Calculated properties

At the DFT-PBE level, palladium nickel silicide (PdNi3Si4) in Pm (+1% (100) biaxial strain) shows a volume of 13.1 Å³/atom.
At the PET-OMat-S (machine-learned potential) level, Co2GeP in P-6m2 shows a volume of 12.8 Å³/atom.
According to PBEsol+D3(BJ), GeN2Zn in P-6m2 has a volume of 12.3 Å³/atom. Measurements on GeN2Zn (Pna21) find a volume of 11.40 Å³/atom (diffraction).
According to EAM (force field), the Ni-Al compound NiAl5 in C2/m (+3% (001) biaxial strain) has a volume of 15.2 Å³/atom.
At the GFN1-xTB (tight binding) level, the Ir-Pt compound Ir7Pt in Cmmm (-1.2% (010) biaxial strain) shows a volume of 15.4 Å³/atom.
At the DFT-PBE level, magnesium tin zinc oxide (MgSnZn2O4) in P-42m shows a volume of 14.0 Å³/atom.
At the DFT-r2SCAN level, the Ru-Ir compound Ru5Ir in R32 shows a volume of 13.7 Å³/atom.
According to PBE+U, chromium silver oxide (Cr2AgO4) in Fd-3m has a volume of 11.9 Å³/atom.
At the LAK level, GeO4Si in P-421m (uniaxial strain ∥ [001]: +1%) shows a volume of 8.7 Å³/atom.
According to DFT-r2SCAN, InAlN2 in P-6m2 (at 4 GPa) has a volume of 12.3 Å³/atom.
According to DFT-PBEsol, the Co-Pd-Ni compound Co2Pd2Ni in R3m has a volume of 12.3 Å³/atom.
At the DFT-PBE level, AsClCuGa in I212121 (under 2 GPa pressure) shows a volume of 22.0 Å³/atom.